Simulation summary

- CuO (space group P42/mmc): vdW-DF3-opt2 (remark: without LO-TO splitting) highest Γ-point phonon frequency 528 cm⁻¹ [experimental value: CuO (monoclinic tenorite, C2/c): highest zone-centre phonon = 633.5 cm⁻¹ (powder, in situ Raman)]
- Ni3Zn (space group Pm-3m): HSE06 (remark: without LO-TO splitting) highest Γ-point phonon frequency 276 cm⁻¹
- tetragonal ZnRh2Mo (space group P4/mmm): vdW-DF-cx (remark: without LO-TO splitting) highest Γ-point phonon frequency 253 cm⁻¹
- 4H-carborundum (space group P6_3mc), under 5 GPa: PET-OMAD-S (machine-learned potential) (remark: without LO-TO splitting) highest Γ-point phonon frequency 922 cm⁻¹ [experimental value: SiC (3C (zinc blende), F-43m) at ambient pressure: highest zone-centre phonon = 797.5 cm⁻¹ (292 K, FTIR reflectance)]
- monoclinic TiZrP2O (space group C2/m): SevenNet-0 (machine-learned potential) (remark: without LO-TO splitting) highest Γ-point phonon frequency 588 cm⁻¹
- inverse spinel ferrosoferric oxide: CHGNet 0.3.0 (machine-learned potential) (remark: without LO-TO splitting) highest Γ-point phonon frequency 707 cm⁻¹ [experimental value: highest zone-centre phonon = 664.9 cm⁻¹ (magnetite, A1g Raman mode, Lorentzian fit, Raman spectroscopy)]
- tetragonal Pd2LaMgLi (space group I-4m2): r2SCAN (remark: without LO-TO splitting) highest Γ-point phonon frequency 380 cm⁻¹
- hexagonal AuAgCs6O2 (space group P-6m2): SevenNet-0 (machine-learned potential) (remark: without LO-TO splitting) highest Γ-point phonon frequency 286 cm⁻¹